First-principles data

Within GGA-PBEsol, zinc tin trioxide (R32, no. 155) (initial space group R3) (remark: doubtful) is found to have a mean clamped-ion dielectric constant of 4.868 and a n∞ (orientational average) of 2.206.
rosiaite (lead metaantimonate) (biaxial ε∥ = +1.6%, (10-10) plane) was studied in GGA-PBEsol, where its static dielectric constant κ equals 19.
ordered MoS0.5Se1.5 (Pmn21, no. 31) (biaxial ε∥ = -0.8%, (001) plane) was studied in rev-vdW-DF2, where its hole eff. mass (directional harmonic avg.) equals 1.018 m₀, its strain energy Es equals 1.946 meV atom⁻¹ and its average in-plane stress (tensile positive) equals -1.848 GPa.
Within r²SCAN+D3(BJ), MoReSe4 (P-6m2, no. 187) (under an applied pressure of 6 GPa) is found to have a unit cell dimension a of 3.234 Å, a cell length c of 12.24 Å, a mass per unit volume of 8.955 g/cc, a mean nearest-neighbor separation of 2.501 Å, a shortest Mo–X distance (X in the first shell) of 2.504 Å and a distance from Mo to its farthest first-shell neighbor of 2.504 Å.
Within GGA-PBE, BaFeCu9As4 (C2/m, no. 12) is found to have a V/N of 16 A^3/atom.
ordered VGe0.5Si1.5 (C2, no. 5) was studied in r²SCAN, where its mass per unit volume equals 5.507 g/cc, its mean nearest-neighbor separation equals 2.478 Å, its unit cell dimension a equals 4.570 Å, its cell parameter along the b axis equals 8.102 Å, its cell length c equals 4.791 Å and its angle between the a and c axes of the conventional cell equals 118.4 degrees.
aluminum orthotantalate (Cmc21, no. 36) was studied in SevenNet-l3i5 (machine-learned potential), where its formation energy from the elements equals -2.7 eV per atom.
Within PET-MAD-S 1.6 (machine-learned potential), InGa3P4 (Cm) is found to have a V/N of 22 A^3/atom.
Within GGA-PBE, cubic perovskite lead hafnium oxide is found to have a V/N of 14 A^3/atom. In experiments on PbHfO3 (Pbam), the volume is 13.97 Å³/atom (diffraction).
WO3 (Pm-3m) (-0.75% biaxial strain in the (110) plane) was studied in GGA-PBE (remark: without LO-TO splitting), where its ω_max(Γ) equals 597 cm⁻¹.
Within PBE+U, Eu2Ni7In16 (Cmmm, no. 65) is found to have a magnetization M of 0.6 μB per atom.
Within GGA-PBE, C15 NbCo2 (Fd-3m, no. 227) (biaxial ε∥ = -3%, (001) plane) is found to have a mass per unit volume of 9.522 g/cc, a mean nearest-neighbor separation of 2.442 Å, a shortest Nb–X distance (X in the first shell) of 2.717 Å, a distance from Nb to its farthest first-shell neighbor of 2.882 Å and an εzz (z normal to the (001) plane) of 3.063 %.
HfSiC2 (R3m, no. 160) was studied in GW (G0W0@PBE), where its calculated lowest direct band-gap energy E_dir equals 1.720 eV.
Within GGA-PBEsol, GaScAl2O6 (R3, no. 146) is found to have a unit cell dimension a of 4.979 Å, a cell length c of 13.24 Å, a mass per unit volume of 4.637 g/cc, a mean nearest-neighbor separation of 1.899 Å, a shortest Al–X distance (X in the first shell) of 1.866 Å and a distance from Al to its farthest first-shell neighbor of 1.983 Å.
antifluorite dimagnesium silicide was studied in r²SCAN, where its shear modulus (VRH average) equals 51.14 GPa, its modulus of elasticity (Hill average) equals 118.7 GPa, its elastic stiffness constant C11 equals 128.2 GPa, its elastic stiffness constant C12 equals 23.20 GPa and its elastic stiffness constant C44 equals 50.26 GPa. As measured, Mg2Si (Fm-3m) has a shear modulus of 47.6 GPa (single crystal, isotropic average of measured single-crystal elastic constants), a Young's modulus of 110 GPa (resonant ultrasound), a C11 of 121 GPa, a C12 of 22 GPa and a C44 of 46.4 GPa.
GaVO2Se2 (P-6m2) (on the lattice of InVO2Se2) was studied in PBE+D3(BJ) (remark: doubtful), where its DOS within ~0.2 eV of EF equals 0.423 states/eV per atom.
Within HSE, AlSc2N3 (P-3m1, no. 164) is found to have a calculated lowest direct band-gap energy E_dir of 3.082 eV.
gallium mononitride (P63/mmc, no. 194) was studied in GGA-PBE, where its ΔE relative to the ZB phase equals 602.8 meV atom⁻¹.
Within MACE-MPA-0 (machine-learned potential), ordered W0.5Mo0.5Al5 (P312, no. 149) is found to have a lowest zone-center optical phonon frequency (negative if imaginary) of 106.8 cm⁻¹.
Within revPBE+D3(BJ), AlBN2 (P-3m1, no. 164) (under an applied pressure of 3 GPa) is found to have a calculated lowest direct band-gap energy E_dir of 1.369 eV.
LiCo2Tl (P63/mmc, no. 194) was studied in GGA-PBEsol, where its magnetization M equals 0.7 μB per atom.
Within rev-vdW-DF2, ZnSnO2 (P4mm) is found to have a formation energy from the elements of -1.3 eV per atom.
ordered Sn0.5Ge0.5Te (C2/m, no. 12) (biaxial ε∥ = +1.5%, (100) plane) was studied in PET-MAD-S 1.6 (machine-learned potential), where its V/N equals 30 A^3/atom.
SnGeSi4 (Imm2, no. 44) (biaxial ε∥ = +1.5%, (001) plane) was studied in GFN1-xTB (tight binding), where its V/N equals 24 A^3/atom.